Fe1 Mn3 Ni2 (space group P4/mmm) ((110)-plane biaxial strain: +3%, cell clamped out of plane) was studied in BLYP, where its calculated band gap equals 0.00 eV.
Within PBEsol, Ag2 Cs1 I3 (space group Immm) (remark: without LO-TO splitting) is found to have a highest zone-center phonon frequency of 127 cm⁻¹.
Within r2SCAN, Ge1 Si3 (space group Pmn21) (remark: without LO-TO splitting) is found to have a highest zone-center phonon frequency of 502 cm⁻¹. Measurements on Si0.75Ge0.25 (diamond-type random alloy, Fd-3m) find a highest zone-centre phonon of 502 cm⁻¹ (film, 300 K, Raman scattering).
AuInGe2O6 (space group R3) was studied in SCAN+rVV10 (remark: doubtful: it includes the strain energy of another functional's geometry), where its formation energy equals -1.28 eV per atom.
Hf2MoN3 (space group Immm) was studied in r2SCAN, where its density of states within about 0.2 eV of the Fermi level equals 0.346 states/eV per atom.
Within PBEsol, Ba4 P1 Sb1 (space group P4/mmm) is found to have a resistivity times mean free path, ρλ (in the basal plane) of 33.33 10⁻¹⁶ Ω m², a resistivity times mean free path, ρλ (along c) of 35.96 10⁻¹⁶ Ω m², a Poisson's ratio (Hill average) of 0.331, a longitudinal speed of sound in a polycrystal of 2.981 km/s, a transverse speed of sound in a polycrystal of 1.497 km/s and an elastic Debye temperature of 146.5 K.
Ba2 Bi1 K1 O5 (space group Immm) was studied in HLE17, where its mean electron effective mass equals 1.19 electron masses.
Al3 B2 Ga2 P7 (space group R3m) was studied in optB88-vdW, where its hole mass (harmonic mean over directions) equals 0.284 m_e.
Within HSE06, As2 Ga1 In1 (space group Cm) is found to have a calculated smallest direct gap of 0.664 eV. Experiment gives Ga0.5In0.5As (alloy, F-43m) a band gap of 0.75 eV.
Within r2SCAN, Zr2AuCu (space group P4/mmm) is found to have a formation energy of -0.31 eV per atom.
Within optB88-vdW, Ba1 Cs1 Sb1 (space group P4/nmm) is found to have a formation energy of -0.97 eV per atom.
Within MACE-MPA-0 (machine-learned potential), Mg3 Pt2 Rh1 (space group P4/mmm) (remark: without LO-TO splitting) is found to have a highest zone-center phonon frequency of 301 cm⁻¹.
Cs2 Pb2 S2 Se2 Sr1 (space group C2/m) was studied in PBEsol, where its volume equals 33.6 Å³ per atom.
Ag6As2O6SeS (space group R3) was studied in HISS+SOC, where its calculated smallest direct gap equals 2.143 eV.
Within LDA, Ba2CaAl2As4 (space group C2/m) (remark: doubtful: the gap is so narrow that the bands may be crossed or inverted) is found to have a calculated band gap of 0.06 eV.
S5 Sb1 Sc1 Sn2 (space group R3m) was studied in rVV10, where its bulk modulus equals 34 GPa.
Al3 Ni5 (space group Cmmm) (+3% biaxial strain parallel to (010)) was studied in CHGNet 0.3.0 (machine-learned potential) (remark: doubtful: it relaxed to a cell whose proportions differ from the given one's by over 8%; without LO-TO splitting), where its highest zone-center phonon frequency equals 319 cm⁻¹.
Ge1 Te2 (space group P-3m1) (keeping the PtTe2 lattice) was studied in r2SCAN (remark: without LO-TO splitting), where its highest zone-center phonon frequency equals 180 cm⁻¹.
Within PBEsol+D3(BJ), Ba2 Lu1 O6 P1 (space group Fm-3m) (-0.8% biaxial strain parallel to (001)) is found to have a volume of 12.2 Å³ per atom.
Mg1 S3 Te2 Zn4 (space group Imm2) (-2% [100] uniaxial strain) was studied in r2SCAN, where its energy relative to the unstrained cell equals 2.369 meV/atom and its uniaxial stress, positive in tension equals -1.625 GPa.
Na2 O2 Zn1 (space group I4/mmm) was studied in PBEsol, where its shear modulus (Hill average) equals 22.64 GPa, its Young's modulus (Hill average) equals 58.69 GPa, its elastic constant C11 equals 76.81 GPa, its elastic constant C12 equals 20.67 GPa and its elastic constant C13 equals 23.32 GPa.
Within HSE06, Hf1 O6 Sb2 Sr1 (space group R3) is found to have a lowest optical phonon at the zone centre (negative if imaginary) of 19.67 cm⁻¹.
Within PBEsol on HSE06 bands + spin-orbit coupling, O4 Si1 Sn1 (space group Cmmm) (-1.5% biaxial strain parallel to (001)) is found to have an electron mobility at 300 K (mean over directions) of 301.7 cm²/(V s), an electron mobility at 300 K (in the strained plane, on average) of 271.8 cm²/(V s) and an electron mobility at 300 K (normal to the strained plane) of 361.4 cm²/(V s).
Within HSE06, O6 Pt1 Sr1 W1 (space group P312) is found to have a calculated band gap of 3.42 eV.